Simulation summary

| Formula | Symmetry | Case | Method | V/N [A^3/atom] | expt. |
|---|---|---|---|---|---|
| B19 MoRh | - | under uniaxial strain of +1.2% in the [010] direction | HISS | 14.2 | - |
| Zr2MoAu | Fm-3m, No. 225 | - | GGA-PBEsol | 18.5 | - |
| HfNb3O6 | R-3 | - | r²SCAN | 14.0 | - |
| TaNbInC | P-3m1, No. 164 | - | r²SCAN | 15.7 | - |
| Ba2TiTaO6 | P4/mmm, No. 123 | - | PET-OMAD-S (machine-learned potential) | 13.1 | - |
| Au2CdSnS4 | I-42m, No. 121 | - | r²SCAN | 24.2 | - |
| PdSn2 | Pnnm, No. 58 | - | optB88-vdW | 23.3 | PdSn2 (I41/acd): volume 21.37 Å³/atom (diffraction) |
| ThSe2Cl2 | C2/m, No. 12 | - | HSE06+D3(BJ) | 28.0 | - |
| YCu2Al3 | P6/mmm | - | AM05 | 16.3 | - |
| B2 cobalt aluminide | - | - | r²SCAN | 11.3 | - |
| Ni5Ag | P4/mmm, No. 123 | - | GGA-PBEsol | 11.5 | - |
| Fr2Cd2BrCl5 | Amm2, No. 38 | - | GGA-PBEsol | 31.1 | - |